{"formula": "OsS2Br6", "sg": "C2/c", "xc": "r2SCAN+rVV10", "E_f [eV atom⁻¹]": -0.13}
{"formula": "Tl9CeTe6", "sg": "I4/m", "xc": "r²SCAN", "net spin moment [μB/atom]": 0.06}
{"formula": "double perovskite La2CoMnO6", "sg": "P21/c", "experimental value": "saturation moment per atom = 0.568 μB (powder, 5 K, vibrating-sample magnetometry at 5 T)", "xc": "r²SCAN", "maximum magnetic moment on an individual atom [Bohr magnetons]": 2.66, "magnetisation μ_0M [T]": 0.60, "ferromagnetic stabilization energy relative to the lowest competing magnetic order [meV per magnetic atom]": 8}
{"formula": "stibnite (Sb2S3)", "experimental value": "smallest direct gap = 1.72 eV (single crystal, optical absorption)", "xc": "HSE", "theoretical smallest direct gap [eV]": 2.00}
{"formula": "Li2MnTeSe", "sg": "I212121", "xc": "r²SCAN", "maximum magnetic moment on an individual atom [Bohr magnetons]": 4.25, "magnetisation μ_0M [T]": 0.00, "ferromagnetic stabilization energy relative to the lowest competing magnetic order [meV per magnetic atom]": -80.8}
{"formula": "Ra2LaBiO6", "sg": "Fm-3m", "xc": "HSE", "theoretical smallest direct gap [eV]": 3.87}
{"formula": "Mg2PdN2", "sg": "Cmc21", "xc": "HSEsol", "theoretical bandgap energy [eV]": 2.44}
{"formula": "Rb2CuSbCl6", "sg": "Fm-3m", "xc": "r2SCAN+rVV10", "crystallographic density D_x [g/cm³]": 3.55, "E_compound − E_competing phases [meV atom⁻¹]": 19, "cohesion energy [eV atom⁻¹]": 3.16}
{"formula": "Li3MnN2", "sg": "Ibam", "xc": "r²SCAN", "E_f [eV atom⁻¹]": -0.51}
{"formula": "ThSI", "sg": "Pmmn", "xc": "the learned potential PET-MAD, at its own relaxed structure and not DFT's", "MLFF-relaxed volume [Å³/atom]": 36.85, "energy of formation from structural optimisation using only a machine-learning force field [eV atom⁻¹]": -1.789, "energy above hull after MLIP-only relaxation [meV atom⁻¹]": 123}
{"formula": "NaGa3P2S2", "sg": "P-4m2", "xc": "r²SCAN", "E_f [eV atom⁻¹]": -0.79}
{"formula": "Ba3AuO2I3", "sg": "R32", "xc": "GGA-PBE", "net spin moment [μB/atom]": 0.00}
{"formula": "CuReN2", "sg": "P63/mmc", "xc": "r²SCAN", "highest Γ-point phonon frequency without LO–TO splitting [cm^-1]": 898}
{"formula": "PbCO3", "sg": "R3m", "case": "gap: HSE06, wavelength: 589, thickness: 500", "xc": "r2SCAN+rVV10 with independent particles and HSE06's gap", "high-frequency dielectric constant ε_∞ in the independent-particle approximation": 4.04}
{"formula": "Cs2TlCrF6", "sg": "Fm-3m", "xc": "r²SCAN", "r²SCAN-calculated μ_0M_s [T]": 0.00}
{"formula": "CuCo3S4", "sg": "I-42m", "case": "double counting: fixed, kelvin: 600", "xc": "PBEsol+DMFT at 600 K with a fixed double counting", "magnetic-ion character at the poorer band edge in DMFT, set to 0 if gapless or if a wide band determines the gap [%]": 0.0, "mean persistent Co moment (DMFT) [Bohr magnetons]": 1.4}
{"formula": "CaPdF6", "sg": "Fm-3m", "xc": "r²SCAN", "net spin moment [μB/atom]": 0.00}
{"formula": "Li4Ba5Cd2S9", "sg": "R3m", "xc": "r2SCAN+rVV10", "theoretical bandgap energy [eV]": 2.18}
{"formula": "Lu2SbS3I3", "sg": "P21/m", "xc": "r2SCAN+D4", "net spin moment [μB/atom]": 0.00}
{"formula": "Mn2(SO4)3", "sg": "P-1", "experimental value": "Mn2(SO4)3 (phase not stated): density = 3.24 g/cm³ (288 K)", "xc": "r²SCAN", "crystallographic density D_x [g/cm³]": 3.05, "E_compound − E_competing phases [meV atom⁻¹]": -99, "cohesion energy [eV atom⁻¹]": 4.51}
{"formula": "Cs7Fe4Te8", "sg": "Cmm2", "xc": "GGA-PBE", "net spin moment [μB/atom]": 0.05}
{"formula": "Nb3Ni4IrPt2", "sg": "C2/m", "xc": "r²SCAN", "crystallographic density D_x [g/cm³]": 13.04, "E_compound − E_competing phases [meV atom⁻¹]": 36, "cohesion energy [eV atom⁻¹]": 6.09, "DOS at E_F [per eV per atom]": 0.57}
{"formula": "LiPF6", "sg": "R-3", "xc": "r²SCAN", "net spin moment [μB/atom]": 0.00}
{"formula": "NiGaSiH", "sg": "I4/mmm", "xc": "r²SCAN", "theoretical bandgap energy [eV]": 0.00}
{"formula": "LiCr2O4", "sg": "Pmc21", "case": "double counting: following, kelvin: 600", "xc": "PBEsol+DMFT at 600 K, paramagnetic", "gap in the paramagnetic DMFT spectral function [eV]": 0.5, "maximum single-axis long-lived local moment of the paramagnetic phase from DMFT [Bohr magnetons]": 2.8, "maximum instantaneous local moment along a single axis (DMFT) [Bohr magnetons]": 3.02}
{"formula": "AgCuF4", "sg": "P21/c", "xc": "r²SCAN", "E_f [eV atom⁻¹]": -1.57}
{"formula": "NaCoMn2O6", "sg": "Cm", "xc": "r2SCAN+U", "volume per atom [Å³/atom]": 11.8}
{"formula": "PBrCl2", "sg": "Pnma", "xc": "PBE+D3", "E_f [eV atom⁻¹]": -0.64}
{"formula": "LiTi2Tc", "sg": "P4/mmm", "xc": "r²SCAN", "net spin moment [μB/atom]": 0.27}
{"formula": "Eu2AlF7", "sg": "C2/m", "xc": "GGA-PBE", "crystallographic density D_x [g/cm³]": 5.24, "E_compound − E_competing phases [meV atom⁻¹]": 11, "cohesion energy [eV atom⁻¹]": 5.21}
{"formula": "MgZrAs2", "sg": "R-3m", "xc": "r²SCAN", "crystallographic density D_x [g/cm³]": 5.29, "E_compound − E_competing phases [meV atom⁻¹]": 35, "cohesion energy [eV atom⁻¹]": 4.26, "DOS at E_F [per eV per atom]": 0.17}
{"formula": "barium monoferrite (BaFe2S4)", "xc": "r²SCAN", "shear modulus μ [GPa]": 17, "elastic modulus (E) [GPa]": 42}